Computed values

## K3CoF6 (Fm-3m)
PBE+U results
ρ: 2.90 g cm⁻³
experiment: density 3.11 g/cm³ (cubic)

## alpha-AlLiO2 (#166)
the RPA on formation and cohesion (on PBEsol's orbitals) results
energy of formation from the elements within the RPA: -2.99 eV per atom
RPA cohesive energy: 5.36 eV per atom
experiment: AlLiO2 (P41212): formation enthalpy -3.08 eV/atom (298 K, Kubaschewski's thermochemical tables)

## manganese vanadium oxide MnV2O6 (#98)
PBE results
max. atomic moment: 3.61 μB
saturation magnetisation μ_0M_s: 0.00 T
magnetic energy difference ΔE = E_other − EFM (lowest-energy other order): -8.8 meV per magnetic atom

## PmCuSi (P-62m)
r2SCAN results
remark: 4f moments left out
net magnetization: 0.00 μB per atom

## Mn2YPO (#63)
r²SCAN+rVV10 results
atomic volume: 15.1 Å3/atom

## La5C2Te4 (#87)
PBEsol results
ρ: 6.60 g cm⁻³
density of states at the Fermi energy: 0.35 per eV per atom

## UHg2Zn2 intermetallic (#139)
PBE results
max. atomic moment: 2.71 μB
saturation magnetisation μ_0M_s: 0.00 T
absolute DOS spin polarization at EF: 0.0 %
magnetic energy difference ΔE = E_other − EFM (lowest-energy other order): -8.6 meV per magnetic atom

## Ti3Mg8Ca8Si5O32 (#6)
r²SCANh results
ρ: 3.12 g cm⁻³
E_compound − E_competing phases: 35 meV atom⁻¹

## praseodymium cobalt germanide PrCoGe (#109)
PBE results
remark: 4f moments left out
net magnetization: 0.00 μB per atom

## Sr2SeIBr (#11)
PBE results
ρ: 3.71 g cm⁻³
E_compound − E_competing phases: 15 meV atom⁻¹
atomization energy per atom: 3.69 eV per atom

## BaSnCl6 (P63/m), start: r²SCAN
G0W0@r²SCAN results
lowest direct QP gap from one-shot GW starting from r2SCAN: 5.41 eV
minimum direct gap minus fundamental gap from G0W0 on top of r2SCAN: 0.02 eV

## lanthanum gallium aluminum oxide La2GaAlO6 (#148)
G0W0@r²SCAN results
offset of the lowest direct bandgap above the fundamental bandgap in one-shot GW before excitonic corrections: 0.09 eV

## ScIr3C (Pm-3m)
r2SCAN results
atomic volume: 13.9 Å3/atom

## LuOCl (#166)
HSE06 results
calculated minimum direct energy gap: 6.33 eV

## BiTeCl (#186)
DD-RSH-CAM with spin-orbit coupling results
calculated electronic band gap: 1.02 eV
experiment: band gap 0.77 eV (an absorption edge that doping may raise slightly, at 5 K, by infrared transmission, on thin flakes)

## palladium fluoride PdF4 (#109)
HSE06 results
calculated electronic band gap: 2.98 eV

## c-BN
derived from r²SCAN and from AFQMC on cohesion (with the RPA's size correction) results
AFQMC cohesive energy density: 1.155 eV/Å³

## V4Se8SI4 (#129)
r²SCAN+rVV10 results
ρ: 4.61 g cm⁻³
E_compound − E_competing phases: -16 meV atom⁻¹
atomization energy per atom: 3.62 eV per atom

## CuSbS2 (#62)
HSE06+D3 results
atomic volume: 19.7 Å3/atom
experiment: volume 20.70 Å³/atom (diffraction)

## Cs3BAs2 (#15)
HSE06 results
calculated minimum direct energy gap: 2.39 eV

## Eu2Pb intermetallic (#62)
HSE06 results
calculated electronic band gap: 0.00 eV

## MgHAsO4 (P2/c)
r²SCAN+D3 results
atomic volume: 8.4 Å3/atom

## SrPdF4 (I4/mcm)
r2SCAN results
F2 release energy: 4.30 eV per molecule
mass loss as F2 in the first decomposition step: 14.1 %

## Zr5Nb3Cd2Al4 intermetallic (#25)
r2SCAN results
atomic volume: 19.1 Å3/atom